orthorhombic ordered Si$_{0.5}$Ge$_{0.5}$ (Pmm2, #25) by HISS -> computed min. direct gap 1.470 eV
tetragonal ordered AlP$_{0.8}$As$_{0.2}$ (I-4, #82), under 0.5 GPa pressure by HSE06 -> computed min. direct gap 2.665 eV
orthorhombic ordered Cd$_{0.5}$Zn$_{0.5}$S$_{0.5}$Se$_{0.5}$ (Pmm2, #25) by r2SCAN -> computed min. direct gap 1.462 eV; vs measured: Cd0.5Zn0.5S0.5Se0.5 (wurtzite, P63mc): band gap = 2.45 eV (film, 300 K, optical transmission)
tetradymite-type Bi$_2$Te$_2$Se by r2SCAN+D3(BJ) -> computed min. direct gap 0.542 eV; vs measured: band gap = 0.3 eV (n-type)
monoclinic Ir$_2$SbAsSe$_2$ (P2$_1$, #4), uniaxially strained by -2.25% along [001], zero transverse strain by HSE06 -> computed min. direct gap 2.103 eV
orthorhombic ordered Mg$_{0.2}$Cd$_{0.2}$Zn$_{0.6}$Te (Imm2, #44) by HLE17 -> computed min. direct gap 1.905 eV
trigonal GaIn$_2$N$_3$ (P-3m1, #164) by GLLB-SC -> computed min. direct gap 1.162 eV
K3In2I5 (I4/mmm) by HSE06 -> computed min. direct gap 2.345 eV
Si (P21/m), at 6 GPa by HSE06 -> computed min. direct gap 0.750 eV; vs measured: Si (Fd-3m) at ambient pressure: smallest direct gap = 3.5 eV (single crystal, approximate)
rhombohedral SnPS$_3$ (R-3, #148), uniaxially strained by -3% along [11-20], zero transverse strain by DD-r2SCANH -> computed min. direct gap 2.633 eV
tetragonal MgNa$_2$H$_4$ (I4/mmm, #139) by HSE06 -> computed min. direct gap 5.057 eV
chalcopyrite zinc silicon nitride, biaxially strained by -1% in the (001) plane by GLLB-SC -> computed min. direct gap 5.307 eV
Be2CdHgS4 (I-4) by HSE06 -> computed min. direct gap 2.903 eV
rhombohedral Sn$_3$SeS$_5$ (R3, #146), -1.5% uniaxial strain parallel to [11-20] by GW (G0W0 from r2SCAN) -> computed min. direct gap 2.390 eV
tetragonal ordered Mg$_{0.5}$Cd$_{0.25}$Zn$_{0.25}$O (P4mm, #99) by B3LYP -> computed min. direct gap 4.062 eV
rhombohedral ZnSc$_2$O$_4$ (R3m, #160) by PBEsol -> computed min. direct gap 2.993 eV
orthorhombic Be$_2$PN$_3$ (Cmc2$_1$, #36) by GW (G0W0 from r2SCAN) -> computed min. direct gap 6.902 eV
InAl4P4As (R3m), +2% uniaxial strain along [1-100], other dimensions held by DD-RSH-CAM+SOC -> computed min. direct gap 2.668 eV
hexagonal strontium monoxide (P6$_3$/mmc, #194), initial space group P63/mmc by HSE06 -> computed min. direct gap 4.009 eV; vs measured: SrO (Fm-3m): smallest direct gap = 5.79 eV (at X, at an unstated temperature, by optical measurements, on a single crystal)
orthorhombic Ga$_2$Ru (Fddd, #70) by SCAN+rVV10 (remark: doubtful: the cell may not be fully relaxed) -> computed min. direct gap 1.267 eV
orthorhombic SnKH (Ama2, #40), biaxially strained by -1% in the (001) plane by LDA -> computed min. direct gap 0.263 eV
rhombohedral AuCa$_2$O$_2$Br (R-3m, #166), biaxially strained by -1.5% in the (0001) plane by DD-RSH-CAM -> computed min. direct gap 4.984 eV
trigonal Sn$_3$ZrS$_7$Se (P3m1, #156) by r2SCAN50 -> computed min. direct gap 4.423 eV
trigonal ordered K$_{0.5}$Na$_{0.5}$CuSe (P-3m1, #164), biaxially strained by -3% in the (0001) plane by r2SCANh -> computed min. direct gap 1.216 eV
BeTe (P42/mnm), at 2 GPa by HSE06 -> computed min. direct gap 2.864 eV; vs measured: BeTe (F-43m) at ambient pressure: smallest direct gap = 4.1 eV (298 K)
cubic magnesium telluride (F-43m, #216) by B3LYP -> computed min. direct gap 3.715 eV; vs measured: band gap = 3.4 eV (zincblende, direct, low temperature)
rhombohedral ZrTeHBr (R3m, #160) by DD-RSH-CAM+SOC -> computed min. direct gap 2.401 eV
trigonal Zn$_3$Cd$_3$S$_2$Te$_4$ (P3m1, #156), [1-100]–[0001] shear strain: +2.25% by GW (G0W0 from r2SCAN) -> computed min. direct gap 1.011 eV
rhombohedral InCu$_2$TlCl$_6$ (R-3, #148), under 4 GPa pressure by GW (G0W0 from HSE06) -> computed min. direct gap 3.945 eV
tetragonal Ga$_2$InP$_2$As (I-4m2, #119), under 1 GPa pressure by GW (G0W0 from r2SCAN) -> computed min. direct gap 1.758 eV
SiSSe (Ima2) by r2SCAN+rVV10 -> computed min. direct gap 2.786 eV
trigonal Ge$_2$Si (P3m1, #156), -2.25% (0001) biaxial strain, out-of-plane dimension fixed by HSE06 -> computed min. direct gap 1.835 eV